Relaxed structures from a DFT study of interstitial Mg in PbSe (Fm-3m)

They can include metastable forms and reference structures, such as a clean host or a free molecule. Learned potentials proposed many of the starting structures, and made any amorphous part.

A periodic cell (MgPb27Se27, charge +2), relaxed in r2SCAN+rVV10:
55
Lattice="9.2109 0 -9.2109 0 9.2109 -9.2109 9.2109 9.2109 0" pbc="T T T"
Pb 12.271 9.224 -15.363
Pb 9.21 12.265 -15.356
Pb 15.351 18.398 -15.355
Se 9.204 9.202 -15.348
Se 12.316 12.348 -15.32
Se 15.33 15.297 -15.33
Mg 13.819 13.847 -13.814
Se 9.274 6.141 -12.284
Se 12.285 9.121 -12.282
Pb 9.216 9.211 -12.281
Pb 15.365 9.225 -12.27
Se 6.155 9.297 -12.268
Se 9.159 12.281 -12.275
Se 15.32 12.342 -12.315
Se 12.306 15.3 -12.304
Pb 9.222 15.358 -12.265
Pb 12.279 18.401 -12.282
Pb 12.055 12.032 -12.06
Pb 6.39 6.394 -12.036
Se 12.285 6.141 -9.274
Se 6.147 12.28 -9.26
Se 9.21 3.076 -9.212
Se 6.14 6.141 -9.151
Pb 9.21 6.137 -9.21
Se 3.075 9.204 -9.219
Pb 6.14 9.209 -9.206
Se 9.212 9.201 -9.211
Pb 12.281 9.209 -9.216
Se 15.35 9.206 -9.205
Pb 3.067 12.27 -9.211
Pb 9.212 12.271 -9.212
Se 12.274 12.277 -9.161
Pb 15.354 12.269 -9.215
Se 9.211 15.345 -9.21
Pb 6.156 15.357 -9.201
Pb 12.266 15.353 -9.222
Pb 12.032 6.384 -6.389
Pb 6.363 12.025 -6.362
Se 3.058 6.176 -6.154
Se 12.267 9.291 -6.157
Pb 9.2 15.353 -6.155
Se 6.149 3.035 -6.149
Pb 3.105 3.113 -6.105
Pb 6.103 6.092 -6.107
Se 9.148 6.139 -6.137
Se 6.14 9.117 -6.14
Pb 9.205 9.206 -6.142
Se 9.262 12.276 -6.148
Se 3.062 3.038 -3.063
Pb 6.104 3.118 -3.105
Pb 3.106 6.095 -3.109
Se 6.154 6.177 -3.058
Se 9.219 9.206 -3.074
Pb 9.207 12.269 -3.069
Pb 0.001 0.003 -0.001

A periodic cell (MgPb64Se64, charge +2), relaxed in r2SCAN+rVV10:
129
Lattice="-12.2813 0 12.2813 0 12.2813 12.2813 -12.2813 12.2813 0" pbc="T T T"
Pb -3.07 3.072 0
Pb -6.148 6.145 0.008
Pb -9.206 9.205 0.002
Pb -3.072 0 3.071
Pb -6.13 3.065 3.069
Se -3.071 3.07 3.071
Pb -0.001 3.072 3.07
Pb -9.204 6.144 3.111
Se -6.133 6.137 3.06
Pb -3.066 6.127 3.066
Pb -12.288 9.223 3.063
Se -9.213 9.214 3.057
Pb -6.143 9.205 3.121
Se -12.282 12.282 3.069
Pb -9.225 12.286 3.064
Pb -6.146 0.005 6.145
Pb -9.211 3.113 6.141
Se -6.141 3.063 6.139
Pb -3.069 3.065 6.13
Pb -12.24 6.143 6.147
Pb -6.128 6.121 6.129
Se -3.06 6.138 6.134
Pb -0.007 6.144 6.148
Pb -15.349 9.205 6.146
Se -12.293 9.213 6.138
Pb -9.237 9.23 6.114
Pb -3.122 9.206 6.143
Pb -6.144 12.233 6.145
Se -15.363 12.268 6.144
Pb -12.287 12.286 6.126
Se -9.213 12.291 6.138
Pb -9.209 15.344 6.142
Se -12.271 15.366 6.143
Se -9.194 6.159 6.157
Se -6.167 9.191 6.165
Pb -9.206 0.006 9.205
Pb -12.283 3.065 9.222
Se -9.211 3.064 9.211
Pb -6.142 3.112 9.209
Pb -15.344 6.145 9.203
Se -12.291 6.138 9.218
Pb -9.223 6.121 9.223
Pb -3.111 6.144 9.205
Se -6.155 6.157 9.196
Se -15.281 9.231 9.231
Pb -12.229 9.206 9.209
Se -9.185 9.192 9.185
Pb -6.115 9.228 9.235
Se -3.058 9.214 9.213
Pb -0.003 9.206 9.206
Pb -9.207 12.235 9.207
Se -18.403 12.34 9.23
Pb -15.303 12.33 9.213
Se -12.269 12.269 9.205
Se -6.138 12.29 9.213
Pb -3.065 12.286 9.224
Pb -12.325 15.303 9.211
Se -9.227 15.288 9.226
Pb -6.143 15.343 9.208
Se -15.361 15.364 9.207
Se -12.343 18.403 9.236
Pb -18.168 9.452 9.465
Pb -9.45 18.175 9.451
Pb -6.147 6.145 12.241
Pb -9.208 9.206 12.229
Pb -12.28 0 12.279
Se -12.281 3.07 12.281
Pb -9.222 3.065 12.283
Se -15.368 6.144 12.265
Pb -12.286 6.127 12.286
Se -9.218 6.138 12.291
Pb -15.303 9.21 12.329
Se -12.268 9.206 12.269
Se -6.138 9.215 12.293
Pb -3.063 9.223 12.287
Se -21.489 12.268 12.269
Pb -18.42 12.33 12.329
Se -15.35 12.283 12.283
Pb -12.287 12.287 12.286
Se -9.206 12.269 12.269
Pb -6.127 12.286 12.286
Se -3.069 12.281 12.282
Pb -15.345 15.346 12.287
Se -12.282 15.35 12.282
Pb -9.211 15.303 12.325
Se -18.425 15.365 12.271
Se -6.143 15.367 12.27
Se -15.368 18.428 12.265
Pb -12.329 18.419 12.329
Se -9.236 18.403 12.344
Se -12.266 21.488 12.266
Se -18.402 9.232 12.351
Pb -9.203 6.145 15.344
Pb -12.329 9.211 15.304
Se -9.231 9.231 15.281
Pb -6.146 9.205 15.348
Pb -15.347 12.287 15.346
Se -12.283 12.283 15.35
Pb -9.213 12.329 15.303
Pb -18.422 15.302 15.307
Pb -12.287 15.347 15.345
Se -18.397 18.402 15.289
Pb -15.303 18.419 15.304
Se -12.264 6.144 15.368
Se -15.364 9.205 15.364
Se -18.428 12.268 15.364
Se -6.145 12.267 15.363
Se -15.351 15.349 15.351
Se -21.49 15.367 15.361
Se -9.207 15.364 15.361
Se -12.265 18.428 15.368
Se -15.366 21.488 15.366
Pb -9.466 9.453 18.167
Pb -18.181 18.173 18.182
Se -12.351 9.23 18.402
Se -15.363 12.269 18.427
Pb -12.33 12.329 18.42
Se -9.229 12.34 18.403
Se -18.406 15.287 18.405
Pb -15.308 15.302 18.422
Se -12.272 15.364 18.426
Se -15.288 18.403 18.397
Se -21.446 18.463 18.467
Se -18.46 21.457 18.46
Mg -19.956 19.975 19.955
Se -18.468 18.463 21.446
Se -12.269 12.268 21.488
Se -15.362 15.366 21.49
Se -21.452 21.456 21.453

A periodic cell (MgPb27Se27, charge +2), relaxed in HSE06:
55
Lattice="9.2109 0 -9.2109 0 9.2109 -9.2109 9.2109 9.2109 0" pbc="T T T"
Pb 12.269 9.22 -15.362
Pb 9.214 12.267 -15.361
Pb 15.353 18.398 -15.355
Se 9.204 9.205 -15.348
Se 12.326 12.353 -15.308
Se 15.318 15.29 -15.319
Mg 13.82 13.844 -13.814
Se 9.251 6.145 -12.276
Se 12.28 9.145 -12.279
Pb 9.219 9.211 -12.281
Pb 15.362 9.223 -12.271
Se 6.16 9.275 -12.264
Se 9.181 12.275 -12.276
Pb 18.415 12.27 -12.275
Se 15.309 12.35 -12.324
Se 12.316 15.29 -12.315
Pb 9.223 15.357 -12.268
Pb 12.278 18.4 -12.281
Pb 12.051 12.031 -12.056
Pb 6.388 6.388 -12.037
Pb 9.213 0.005 -9.209
Se 9.211 3.072 -9.212
Se 6.146 6.146 -9.174
Pb 9.211 6.131 -9.21
Se 12.278 6.144 -9.249
Se 3.075 9.206 -9.218
Pb 6.14 9.211 -9.205
Se 9.211 9.2 -9.212
Pb 12.279 9.208 -9.218
Se 15.351 9.207 -9.205
Pb 3.063 12.27 -9.207
Se 6.145 12.275 -9.242
Pb 9.209 12.272 -9.211
Se 12.275 12.273 -9.182
Pb 15.359 12.27 -9.218
Se 9.212 15.349 -9.212
Pb 6.155 15.355 -9.199
Pb 12.266 15.355 -9.224
Pb 12.034 6.38 -6.387
Pb 6.368 12.03 -6.37
Se 3.061 6.173 -6.151
Se 12.265 9.272 -6.16
Pb 9.198 15.353 -6.155
Se 6.147 3.038 -6.146
Pb 3.093 3.102 -6.117
Pb 6.114 6.107 -6.116
Se 9.173 6.143 -6.145
Se 6.143 9.143 -6.144
Pb 9.205 9.207 -6.144
Se 9.242 12.272 -6.147
Se 3.065 3.041 -3.066
Pb 6.117 3.105 -3.094
Pb 3.096 6.112 -3.097
Se 6.152 6.174 -3.061
Se 9.217 9.207 -3.072

A periodic cell (MgPb27Se27, charge +1, net moment 1 μB), relaxed in HSE06:
55
Lattice="9.2109 0 -9.2109 0 9.2109 -9.2109 9.2109 9.2109 0" pbc="T T T"
Pb 15.369 15.36 -18.409
Pb 18.405 15.356 -15.367
Pb 15.349 18.378 -15.361
Se 9.209 9.223 -15.345
Se 12.331 12.344 -15.303
Se 15.339 15.287 -15.339
Mg 13.823 13.886 -13.809
Pb 9.206 3.064 -12.271
Se 9.268 6.144 -12.288
Pb 9.212 9.201 -12.281
Se 12.282 9.151 -12.277
Se 6.151 9.283 -12.27
Se 9.174 12.263 -12.277
Se 15.305 12.338 -12.327
Se 12.296 15.289 -12.293
Pb 9.226 15.358 -12.266
Pb 12.272 18.378 -12.285
Pb 12.052 12.044 -12.055
Pb 6.412 6.384 -12.009
Se 12.288 6.145 -9.263
Pb 6.15 3.066 -9.217
Se 9.21 3.075 -9.211
Pb 12.274 3.066 -9.209
Se 6.133 6.144 -9.157
Pb 9.209 6.149 -9.211
Se 3.078 9.224 -9.215
Pb 6.14 9.199 -9.209
Se 9.214 9.232 -9.209
Pb 12.28 9.201 -9.217
Se 15.35 9.227 -9.21
Se 6.147 12.263 -9.248
Pb 9.215 12.287 -9.211
Se 12.276 12.26 -9.176
Se 9.213 15.354 -9.211
Pb 12.268 15.355 -9.229
Pb 12.012 6.373 -6.409
Pb 6.367 12.041 -6.367
Pb 3.058 9.206 -6.153
Se 12.268 9.278 -6.155
Se 6.148 3.016 -6.147
Pb 3.102 3.11 -6.111
Pb 9.213 3.064 -6.148
Pb 6.109 6.095 -6.111
Se 9.159 6.142 -6.134
Se 3.062 6.166 -6.149
Se 6.144 9.15 -6.142
Pb 9.204 9.197 -6.144
Se 9.247 12.259 -6.148
Se 3.065 3.016 -3.065
Pb 6.111 3.114 -3.102
Pb 3.102 6.095 -3.104
Se 6.15 6.168 -3.064
Pb 6.148 9.21 -3.065
Se 9.214 9.226 -3.073
Pb 9.209 9.209 -0.002

A periodic cell (MgPb27Se27, charge +2), relaxed in DD-RSH-CAM:
55
Lattice="9.2109 0 -9.2109 0 9.2109 -9.2109 9.2109 9.2109 0" pbc="T T T"
Pb 12.274 12.271 -18.416
Pb 12.27 9.223 -15.362
Pb 9.216 12.268 -15.36
Pb 15.352 18.395 -15.354
Se 9.204 9.204 -15.348
Se 12.327 12.354 -15.308
Se 15.319 15.29 -15.319
Mg 13.82 13.846 -13.814
Se 9.254 6.144 -12.278
Se 12.282 9.141 -12.281
Pb 9.219 9.211 -12.282
Pb 15.362 9.226 -12.271
Se 6.159 9.279 -12.265
Se 9.178 12.277 -12.277
Pb 18.413 12.271 -12.276
Se 15.309 12.351 -12.324
Se 12.315 15.29 -12.314
Pb 9.225 15.356 -12.269
Pb 12.28 18.397 -12.282
Pb 12.057 12.036 -12.062
Pb 6.384 6.384 -12.042
Se 12.28 6.143 -9.252
Pb 9.213 0.005 -9.209
Se 9.211 3.073 -9.212
Se 6.144 6.145 -9.171
Pb 9.211 6.131 -9.21
Se 3.075 9.205 -9.218
Pb 6.14 9.211 -9.205
Se 9.211 9.2 -9.212
Pb 12.28 9.208 -9.218
Se 15.351 9.206 -9.205
Se 6.144 12.276 -9.245
Pb 9.209 12.273 -9.211
Se 12.276 12.274 -9.18
Pb 15.358 12.271 -9.22
Se 9.212 15.349 -9.212
Pb 6.155 15.354 -9.198
Pb 12.267 15.354 -9.226
Pb 12.039 6.375 -6.382
Pb 6.362 12.035 -6.364
Se 3.06 6.175 -6.152
Se 12.265 9.276 -6.159
Pb 9.196 15.352 -6.155
Se 6.148 3.036 -6.147
Pb 3.094 3.103 -6.117
Pb 6.114 6.105 -6.116
Se 9.17 6.142 -6.143
Se 6.141 9.138 -6.142
Pb 9.205 9.207 -6.143
Se 9.245 12.273 -6.146
Se 3.064 3.039 -3.065
Pb 6.116 3.107 -3.094
Pb 3.097 6.11 -3.098
Se 6.153 6.177 -3.06
Se 9.217 9.207 -3.072

A periodic cell (MgPb27Se27, charge +1, net moment 1 μB), relaxed in DD-RSH-CAM:
55
Lattice="9.2109 0 -9.2109 0 9.2109 -9.2109 9.2109 9.2109 0" pbc="T T T"
Pb 15.369 15.36 -18.407
Pb 9.214 12.275 -15.359
Pb 18.404 15.355 -15.366
Pb 15.349 18.377 -15.36
Se 9.208 9.222 -15.345
Se 12.331 12.345 -15.303
Se 15.338 15.286 -15.338
Mg 13.823 13.885 -13.809
Se 9.27 6.142 -12.289
Se 12.284 9.146 -12.279
Pb 9.213 9.202 -12.282
Se 6.15 9.286 -12.271
Se 9.172 12.266 -12.277
Se 15.305 12.339 -12.328
Pb 18.415 12.274 -12.272
Se 12.296 15.288 -12.294
Pb 9.228 15.358 -12.266
Pb 12.272 18.376 -12.286
Pb 12.058 12.047 -12.061
Pb 6.407 6.38 -12.015
Se 12.289 6.143 -9.265
Se 6.147 12.266 -9.25
Se 9.21 3.076 -9.211
Pb 12.274 3.065 -9.207
Se 6.133 6.142 -9.155
Pb 9.209 6.148 -9.211
Se 3.078 9.222 -9.216
Pb 6.14 9.2 -9.209
Se 9.214 9.23 -9.209
Pb 12.28 9.202 -9.218
Se 15.35 9.225 -9.21
Pb 9.215 12.286 -9.211
Se 12.276 12.263 -9.174
Pb 15.36 12.276 -9.219
Se 9.213 15.355 -9.211
Pb 12.268 15.354 -9.23
Pb 12.018 6.369 -6.402
Pb 6.361 12.044 -6.361
Se 3.061 6.168 -6.151
Pb 3.058 9.21 -6.153
Se 12.268 9.281 -6.155
Se 6.149 3.015 -6.149
Pb 3.103 3.11 -6.11
Pb 6.108 6.094 -6.111
Se 9.157 6.14 -6.133
Se 6.142 9.145 -6.14
Pb 9.203 9.198 -6.143
Se 9.25 12.262 -6.147
Se 3.064 3.015 -3.064
Pb 6.111 3.114 -3.102
Pb 3.102 6.094 -3.105
Se 6.151 6.17 -3.062
Pb 6.148 9.215 -3.065
Se 9.214 9.224 -3.072
Pb 9.21 9.211 -0.002
